According to r²SCAN, LiScSn2O6 (R3) has a mean atomic volume of 11.5 Å3/atom.
According to r²SCAN, La3Tl3Se2STe3 (Cm) has a theoretical density of 6.367 g/cm3, a mean nearest-neighbor separation of 3.120 angstrom, an a-axis lattice constant of 7.830 angstrom, a b-axis length of 13.56 angstrom, a cell length c of 8.295 angstrom and a lattice angle β of the conventional cell of 108.4 degrees.
According to HSE, K₂NaNbSe₄ (I-42m) has a calculated E_g of 2.38 eV.
According to r²SCAN, Mg2Cd3Se2S3 (Cm) has a K_0 of 56 GPa.
According to BEEF-vdW, AgHg₂InSe₂S₂ (Fmm2) has a heat of formation of -0.26 eV atom⁻¹.
At the HSE level, zircon-type LuPO₄ (I4₁/amd) (+1.5% uniaxial strain along [001]) shows a calculated E_g of 7.93 eV. When unstrained LuPO4 (I41/amd) is measured, the optical gap is 8.6 eV (host exciton creation energy).
At the mTASK level, RbPtO6I (P312) shows a calculated direct gap E_g,dir of 3.041 eV.
At the HISS level, LaAlSeS (Pm) (remark: doubtful: the cell and its end members may not have kept one structure) shows an alloy formation enthalpy from the Pmn21 parent compounds LaAlSe₂ and LaAlS₂ of 11.97 meV atom⁻¹.
According to GGA-PBEsol, MoGeO₂ (R-3m) (-3% uniaxial strain along [11-20]) (remark: without LO-TO splitting) has a highest Γ-point phonon frequency of 591 cm-1.
At the r²SCAN level, AgSnF₆ (P-1) (+1.5% biaxial strain in the (001) plane) shows an electronic DOS in a window of about ±0.2 eV centered on the Fermi energy of 0.608 states/eV per atom, an energy difference ΔE with respect to the unstrained lattice of 0.379 meV atom⁻¹ and a mean biaxial stress (tension positive) of 0.281 GPa.
At the GGA-PBEsol level, MgZnHgO3 (P2/m) (+2% uniaxial strain along [001]) (remark: doubtful) shows a static k value of 15.6.
At the PET-OMAD-S+D3(BJ) (machine-learned potential) level, Cd₂HgIn₃Sb₃S₃ (Cm) shows a polycrystalline transverse sound velocity of 1.621 km/s and a Debye characteristic temperature from elastic data of 177.1 K.